First-principles data

terbium yttrium boride (TbYB4) [P6/mmm] | r2SCAN+rVV10 | volume: 12.2 Å³ per atom
TiW4C5 [P63/mmc] | r2SCAN | volume: 10.3 Å³ per atom
potassium indium selenide (KInSe2) [I4/mcm] | r2SCAN | volume: 28.8 Å³ per atom [experimental value: KInSe2 (C2/c): volume = 31.17 Å³/atom (diffraction)]
LiTlMgZnS4 [I-4] | r2SCAN+rVV10 | volume: 22.0 Å³ per atom
KSr4Ti2Ta6Ru16Sn8 [I4/mmm] | r2SCAN+rVV10 | volume: 20.2 Å³ per atom
ZnAl2SiN4 [I-4] | r2SCAN | volume: 10.3 Å³ per atom
SrZnGe [P63/mmc] | r2SCAN | volume: 24.4 Å³ per atom
SrLaAlO4 [I4mm] | r2SCAN | volume: 12.7 Å³ per atom
lanthanum niobium oxide (LaNb3O6) [P63/mcm] | r2SCAN | volume: 13.6 Å³ per atom
half-Heusler FeZrTe | r2SCAN+rVV10 | volume: 18.3 Å³ per atom
Rb2KZr2I7 [C2/c] | r2SCAN+rVV10 | volume: 39.5 Å³ per atom
beryllium telluride (BeTe) [Pnma] | HSE06+D3 | volume: 21.8 Å³ per atom
Fe2CoPt [Fm-3m] | r2SCAN | volume: 13.0 Å³ per atom
SrCdHf2O6 [R-3] | r2SCAN | volume: 13.9 Å³ per atom
Y3Si4 [Cmcm] | r2SCAN+rVV10 | volume: 20.9 Å³ per atom
WTeSe [R3m] | r2SCAN+rVV10 | volume: 23.1 Å³ per atom
CuMg12Zn2MoTe16 [I-42m] | r2SCAN+rVV10 | volume: 32.1 Å³ per atom
thallium copper nickel selenide (TlCu4Ni2Se4) [C2/m] | r2SCAN | volume: 18.5 Å³ per atom
copper silicide (Cu2Si) [I4/mmm] | r2SCAN | volume: 12.1 Å³ per atom
gallium titanium oxide (Ga4Ti7O16) [R-3m] | r2SCAN | volume: 12.5 Å³ per atom
Li7NbO6 [R3] | r2SCAN | volume: 9.1 Å³ per atom
MgMn2O4 [I41/amd] | r2SCAN | volume: 10.8 Å³ per atom [experimental value: volume = 10.88 Å³/atom (diffraction)]
titanium oxide (Ti7O9) [C2/m] | r2SCAN+U | volume: 10.7 Å³ per atom
ordered TaCo2Ga0.75Al0.25 [I4/mmm] | r2SCAN | volume: 12.9 Å³ per atom